DFT results

Within rigid-ion Morse (force field), SnGeO4 (Pmn21) (+1% uniaxial strain along [100]) is found to have an average volume per atom of 10.7 Å3/atom.
Within rVV10, SnO (Cmce, orthorhombic) is found to have an average electron effective mass of 0.30 m₀.
Zn5S3SeTe (R3m, rhombohedral) was studied in MACE-MPA-0 (machine-learned potential), where its bulk modulus B0 equals 57 GPa.
layered LiCoO2 (under uniaxial strain of +4.5% in the [0001] direction, other dimensions fixed) was studied in PBEsol, where its strain-induced change in total energy equals 9.839 meV atom⁻¹ and its uniaxial tensile stress (negative in compression) equals 9.258 GPa.
Ni2Cu5 (R-3m) (+1.2% biaxial strain in the (0001) plane) was studied in r2SCAN, where its near-Fermi-level density of states (DOS, window half-width ≈ 0.2 eV) equals 0.518 states/eV per atom.
PtTe2 (P-3m1) (-1.5% biaxial strain in the (10-10) plane, other dimensions held) was studied in MACE-MPA-0 (machine-learned potential), where its lowest optical phonon frequency at Γ (imaginary shown as negative) equals 100.0 1/cm.
Within PBEsol, Ge5Si9 (Imm2, orthorhombic) (remark: doubtful: the gap is so narrow that the bands may be inverted) is found to have an average electron effective mass of 0.30 m₀.
Within PBE, Ni8In3Bi (P-6m2) (at 6 GPa) is found to have a volumetric strain of -4.110 %.
Within SevenNet-l3i5 (machine-learned potential), TiSe (P63/mmc, hexagonal) is found to have a lowest optical phonon frequency at Γ (imaginary shown as negative) of 152.0 1/cm.
ZrWN2 (P-6m2) was studied in PBE, where its mass per unit volume equals 9.741 g/cc, its avg. NN distance rNN equals 2.122 angstrom, its length of lattice vector a equals 3.675 angstrom, its c equals 4.418 angstrom and its mean Zr-site bond distance (CN = 4) equals 2.143 angstrom.
MnPS3 (C2/m) was studied in r2SCAN, where its calculated band gap equals 1.68 eV. In experiments on MnPS3 (C2/m), the band gap is 3.0 eV.
Rb2MnSe2 (Ibam, orthorhombic) (under +5.4% shear between [010] and [100]) was studied in PBE, where its magnetic moment equals 1.00 Bohr magnetons per atom.
Within r²SCAN+rVV10, SnPbZr2O6 (Pmm2, orthorhombic) is found to have a formation energy of -2.71 eV atom⁻¹.
A sheet of GeSe was studied in optB88-vdW (remark: doubtful: it relaxed to a cell whose proportions differ from the given one's by over 8%), where its lowest optical phonon frequency at Γ (imaginary shown as negative) equals 62.33 1/cm.
Within PBE0@PBE, Zr2Se3S (Cm, monoclinic) is found to have a calculated band gap of 1.52 eV.
K3Na3Cu6As4 (Cm, monoclinic) (ε_biax = -1.5% in the (001) plane) was studied in PBEsol, where its direction-averaged hole mass mh (harmonic mean) equals 0.473 m₀, its strain-induced change in total energy equals 1.220 meV atom⁻¹ and its direction-averaged in-plane stress σip (positive for tension) equals -0.553 GPa.